Cu3Te2 (P4mm, No. 99), (001) biaxial strain, ε_∥ = +4.5%, ε_⊥ = 0; GGA-PBE; mean density of states in a window of roughly ±0.2 eV centred on E_F: 0.468 states/eV per atom
Ge2S5SbSc, ultrathin sheet, in-plane ε_xx = ε_yy = +1.5%; GGA-PBEsol (remark: doubtful); electron affinity: 5.73 eV
B2 FLi; B3LYP; calculated direct gap E_g,dir: 11.41 eV [expt.: FLi (Fm-3m): band gap = 13.6 eV (direct)]
wurtzite GeSi (P63mc, No. 186), under uniaxial strain of +1% in the [1-100] direction; GGA-PBE (remark: without LO-TO splitting); highest-frequency Γ mode without LO–TO splitting: 395 cm^-1 [expt.: Si0.5Ge0.5 (diamond-type random alloy, Fd-3m): highest zone-centre phonon = 490 cm⁻¹ (film, 300 K, Raman scattering)]